First-principles data

compound  space group  system  functional  remark  magnetic moment [μB/atom]  experiment
NiAgC4N4  Cmcm  -  r2SCAN+D3(BJ)  -  0.10  -
Mn2Co3In  Cmmm  -  HISS  -  2.33  -
Eu₂FeH₆  Fm-3m  (001) plane strained biaxially by +1%, remaining dimensions unchanged  DFT-HSE06  -  1.56  -
MnFe₂Co₃  P4/mmm  biaxial ε∥ = -2.4%, (110) plane  DFT-PBEsol  -  2.22  -
Sr₄MnPdO₆  C2/m  -  DFT (LDA)  -  0.33  -
Ni₃NCl₂I  Pm  -  DFT-HSE06  doubtful  0.00  -
MgCeSn  I4/mmm  -  DFT-PBEsol  -  0.29  -
ScNiF6  R-3  at 6 GPa  r2SCAN+rVV10  -  0.38  -
FeMn2Pt  P4/mmm  -  WC  doubtful  0.43  -
rutile molybdenum dioxide  P4₂/mnm  -  DFT (LDA)  -  0.48  -
EuIr₂Ge₂  I4/mmm  -  DFT-r2SCAN  -  1.38  -
Ru₅Al₂  R-3m  -  DFT-PBEsol  -  0.23  -
L12 Ni₃In  -  +2% uniaxial strain parallel to [110]  r2SCAN-L  -  0.20  -
CoSn₂I₆  C2/m  -  DFT-HSE06  -  0.33  -
PdCo8  I4/mmm  +3% biaxial strain in the (001) plane, other dimensions held  DFT-r2SCAN  -  1.73  -
TmBi₂Se₄Br  P4/mmm  -  DFT-r2SCAN  -  0.21  -
MnGeO3  Pmma  -  PBEsol+SOC  not the ground state  0.97  -
MnNi₃Ga₂  P-3m1  biaxial ε∥ = +1.5%, (0001) plane  PBEsol+SOC  -  0.66  -
BaIrSiO₆  P312  -  LAK  -  0.33  -
TaTi4CN4  P3m1  -  DFT-PBEsol  doubtful: the run may have ended in a false, metastable or unconverged electronic or spin state  0.05  -
ReRhCoSi  F-43m  -  PBEsol+SOC  -  0.35  -
Heusler FeCo₂Ge  Fm-3m  -0.8% uniaxial strain parallel to [111]  DFT (LDA)  -  1.30  unstrained FeCo2Ge (Fm-3m): saturation moment per atom = 1.42 μB (polycrystal, saturation magnetisation at 5 K)
Sr₂TiRuO₆  I4/m  at 20 GPa  DFT-HSE06  -  0.20  -
stannite Ag₂CoSnS₄  -  biaxial ε∥ = +0.8%, (100) plane  HISS  -  0.00  -